First-principles data

formula; space group; functional; result; lab value
Sc₂Co₃Zn; P6₃/mmc; r2SCAN; "Js 0.49 T; spin polarization at the Fermi level 2 %"; -
C₂₀H₃₂CoN₁₀O₈; P-1; r2SCAN+rVV10; Js 0.055 T; -
LiAgMnI4; I-4; r2SCAN+U+rVV10; Js 0.23 T; -
Sr₄InGa₂; R-3m; r2SCAN; "Js 0.045 T; spin polarization at the Fermi level -80 %"; -
K2NiPuO6; I4/mmm; r2SCAN+U; Js 0.18 T; -
Y₆Ge₂C; P2₁/c; r2SCAN; "Js 0.18 T; spin polarization at the Fermi level -17 %"; -
Ti₃Te₂Se₂; C2/m; r2SCAN; "Js 0.037 T; spin polarization at the Fermi level -29 %"; -
La₆In₂Sb; P-62m; r2SCAN; "Js 0.19 T; spin polarization at the Fermi level 75 %"; -
FeNiRh; Imm2; r2SCAN; "Js 1.54 T; spin polarization at the Fermi level -66 %"; -
LiPuVF₆; P-31c; r2SCAN+U; Js 0.77 T; -
V₂ReRu; P4/mmm; r2SCAN; "Js 0.14 T; spin polarization at the Fermi level 56 %"; -
GdBiF₆; Amm2; r2SCAN; Js 0.78 T; -
C16H6O10V2; I4122; r2SCAN+rVV10; Js 0.035 T; -
YCo₃; R-3m; r2SCAN; "Js 0.80 T; spin polarization at the Fermi level -51 %"; saturation moment per atom 0.3125 μB (polycrystal, 4.2 K, magnetisation isotherms to 10 T)
Sc₂CuSb; Amm2; r2SCAN; "Js 0.097 T; spin polarization at the Fermi level 8 %"; -
Sc₂FeRuRh₄B₂; P4/mbm; r2SCAN; "Js 0.39 T; spin polarization at the Fermi level 60 %"; Sc2FeRuRh4B2 (phase not stated): saturation moment per atom 0.31 μB (4 K, at 2 T)
C₂₀H₁₈CoN₆O₁₀; P-1; r2SCAN+rVV10; Js 0.068 T; -
La₃CrSe₆; Pnnm; r2SCAN+rVV10; Js 0.14 T; -
Ge2MoO6; C2/c; r2SCAN+U; Js 0.20 T; -
UCoGe; P6₃/mmc; r2SCAN; "Js 0.22 T; spin polarization at the Fermi level 90 %"; UCoGe (Pnma): saturation moment per atom 0.017 μB (ordered moment, per U)
Y₆ZnTe₂; Pnma; r2SCAN+rVV10; "Js 0.001 T; spin polarization at the Fermi level -22 %"; -
RbTi₂Br₈; P-1; r2SCAN+U+rVV10; "Js 0.031 T; spin polarization at the Fermi level 100 %"; -
NiMn₂O₆; C2/m; r2SCAN+U+rVV10; Js 0.76 T; -
Fe₃Ni₂Rh₂; C2/m; r2SCAN; "Js 1.65 T; spin polarization at the Fermi level -66 %"; -
Fe₂Ir; C2/m; r2SCAN; "Js 1.96 T; spin polarization at the Fermi level -32 %"; -
Fe2CoZnN; P4/mmm; r2SCAN; "Js 1.29 T; spin polarization at the Fermi level -64 %"; -
Ce₃InC; Pm-3m; r2SCAN; "Js 0.23 T; spin polarization at the Fermi level 53 %"; -
V₃CrMn₄; P4/mmm; r2SCAN; "Js 0.13 T; spin polarization at the Fermi level 33 %"; -
ZnCo₃Fe₈O₁₆; P-4m2; r2SCAN+U; Js 1.20 T; -
BaV(BO₃)₂; R-3; r2SCAN+U; Js 0.099 T; -
BaSr3Zn; C2/m; r2SCAN; "Js 0.039 T; spin polarization at the Fermi level -20 %"; -
RbCrReO₆; C2; r2SCAN+U; Js 0.17 T; -